First-principles data

Ba5Nb4O15 (P-3m1, trigonal), Ag-on-Nb substitution (AgNb) (6-fold site), on 1 of 4 sublattice sites by HSE06 => theoretical widest band gap in the vicinity of the Fermi level 2.791 eV, theoretical electronic gap between occupied and empty levels 1.909 eV; vs observed: undoped Ba5Nb4O15 (layered perovskite, P-3m1): band gap 3.85 eV
MgZrSi2O7 (C2, monoclinic) by PBE0 => theoretical widest band gap in the vicinity of the Fermi level 7.065 eV, theoretical electronic gap between occupied and empty levels 7.065 eV
Cu3TaS3Te (R3m), neutral Ta interstitial, 32-atom cell by HSEsol => theoretical widest band gap in the vicinity of the Fermi level 0.627 eV, theoretical electronic gap between occupied and empty levels 0.511 eV, M_tot per cell 1 μ_B, highest spin moment of any atom 0.415 μ_B
Mg3MoN4 (C2/m) by HSE06 => theoretical widest band gap in the vicinity of the Fermi level 2.703 eV, theoretical electronic gap between occupied and empty levels 2.703 eV
Na2SO3 (P-3, trigonal), neutral S monovacancy (VS), 36 atoms per supercell by PBEsol => theoretical widest band gap in the vicinity of the Fermi level 3.149 eV, theoretical electronic gap between occupied and empty levels 0.000 eV
stannite-type Cu2ZnGeS4, Co-on-Cu substitution (CoCu), on 1 of 10 sublattice sites by DD-r²SCANH (remark: doubtful) => theoretical widest band gap in the vicinity of the Fermi level 0.878 eV; vs observed: undoped Cu2ZnGeS4 (stannite, I-42m): band gap 2.25 eV (300 K, direct)
MgMoN2 (P63/mmc), Pt substituting for Mg, 1 in 8 by PBEsol => theoretical widest band gap in the vicinity of the Fermi level 0.420 eV, theoretical electronic gap between occupied and empty levels 0.000 eV
KYIn2Cl6 (R3, rhombohedral), Tl-on-In substitution (TlIn) (site 2 of 2), on 1 of 6 sublattice sites by r2SCAN => theoretical widest band gap in the vicinity of the Fermi level 4.072 eV, theoretical electronic gap between occupied and empty levels 4.072 eV
NaGaGeO4 (I-4, tetragonal), neutral F interstitial (F_i), 35 atoms per supercell by B3PW91 => theoretical widest band gap in the vicinity of the Fermi level 3.184 eV, theoretical electronic gap between occupied and empty levels 3.184 eV, M_tot per cell 1 μ_B, highest spin moment of any atom 0.624 μ_B
HP-Bi2O3 (P31c), As substituting for Bi (3-fold site), 1 in 16 by HSE06 (remark: doubtful: the cells may differ in a second way, such as a distortion that only some of them made, so their differences needn't come from the stated change) => theoretical widest band gap in the vicinity of the Fermi level 2.964 eV, theoretical electronic gap between occupied and empty levels 2.964 eV; vs observed: undoped Bi2O3 (α, monoclinic, P21/c): band gap 2.8 eV
Mg2Cd3Te5 (Cm), neutral Te vacancy (site 2 of 5), 30-atom cell by r²SCAN+rVV10 => theoretical widest band gap in the vicinity of the Fermi level 1.966 eV, theoretical electronic gap between occupied and empty levels 1.966 eV; vs observed: Cd0.6Mg0.4Te (alloy, F-43m): band gap 2.35 eV (film, 5 K)
Y4Zn2Ge2AsN7 (Cm, monoclinic), close dopant pair by r2SCAN => theoretical widest band gap in the vicinity of the Fermi level 0.782 eV, theoretical electronic gap between occupied and empty levels 0.782 eV
LuTaO4 (P2/c, monoclinic), Rh-on-Lu substitution (RhLu), on 1 of 4 sublattice sites by r2SCAN => theoretical widest band gap in the vicinity of the Fermi level 2.062 eV, theoretical electronic gap between occupied and empty levels 2.062 eV
ordered Mg0.5Hg0.5Se (P1, triclinic), Zn-on-Hg substitution (ZnHg) (site 1 of 2), on 1 of 8 sublattice sites by HSE06 => theoretical widest band gap in the vicinity of the Fermi level 1.793 eV, theoretical electronic gap between occupied and empty levels 1.793 eV
Ag2Cr2O7 (P-1, triclinic), W-on-Cr substitution (WCr) (site 1 of 2), on 1 of 8 sublattice sites by HSE06 (remark: doubtful: the cells may differ in a second way, such as a distortion that only some of them made, so their differences needn't come from the stated change) => theoretical widest band gap in the vicinity of the Fermi level 2.330 eV, theoretical electronic gap between occupied and empty levels 2.330 eV
Mg2Zn5O7 (Immm, orthorhombic), Cu-on-Zn substitution (CuZn) (site 2 of 3), 10% Cu-doped by HSE06 => theoretical widest band gap in the vicinity of the Fermi level 3.274 eV, theoretical electronic gap between occupied and empty levels 3.274 eV, M_tot per cell 1 μ_B, highest spin moment of any atom 0.727 μ_B
Cs2PdHgCl6 (I4/mmm, tetragonal) by HSE06 => theoretical widest band gap in the vicinity of the Fermi level 2.451 eV, theoretical electronic gap between occupied and empty levels 2.451 eV
BaZnS2O8 (P-3, trigonal), neutral S monovacancy (VS), 36 atoms per supercell by OFR2 (remark: doubtful) => theoretical widest band gap in the vicinity of the Fermi level 2.031 eV
Cd6SSeTe4 (P3m1, trigonal), P-on-Te substitution (PTe) (site 3 of 4), on 1 of 12 sublattice sites by HSE06 (remark: doubtful) => theoretical widest band gap in the vicinity of the Fermi level 0.918 eV
Na2CaGeBr6 (R3, rhombohedral), Se-on-Br substitution (SeBr) (site 1 of 2), on 1 of 18 sublattice sites by revPBE0 => theoretical widest band gap in the vicinity of the Fermi level 2.853 eV, theoretical electronic gap between occupied and empty levels 1.831 eV, M_tot per cell 1 μ_B, highest spin moment of any atom 0.231 μ_B
LaY3Sc4O12 (Pm) by DD-r²SCANH => theoretical widest band gap in the vicinity of the Fermi level 7.062 eV, theoretical electronic gap between occupied and empty levels 7.062 eV
benitoite-type BaSi4O9, B-on-Si substitution (BSi) (6-fold site), on 1 of 8 sublattice sites by GAM => theoretical widest band gap in the vicinity of the Fermi level 3.745 eV, theoretical electronic gap between occupied and empty levels 0.328 eV
fergusonite YNbO4 (C2/c, monoclinic), vanadium-on-Y substitution, on 1 of 8 sublattice sites by HSE06 => theoretical widest band gap in the vicinity of the Fermi level 3.524 eV, theoretical electronic gap between occupied and empty levels 3.524 eV, M_tot per cell 2 μ_B, highest spin moment of any atom 1.705 μ_B; vs observed: undoped YNbO4 (monoclinic fergusonite, C2/c): band gap 4.55 eV (powder, UV-vis diffuse reflectance)
Sr3PbTe4 (Pmmm), neutral Te interstitial, 32-atom cell by BEEF-vdW => theoretical widest band gap in the vicinity of the Fermi level 1.441 eV, theoretical electronic gap between occupied and empty levels 1.441 eV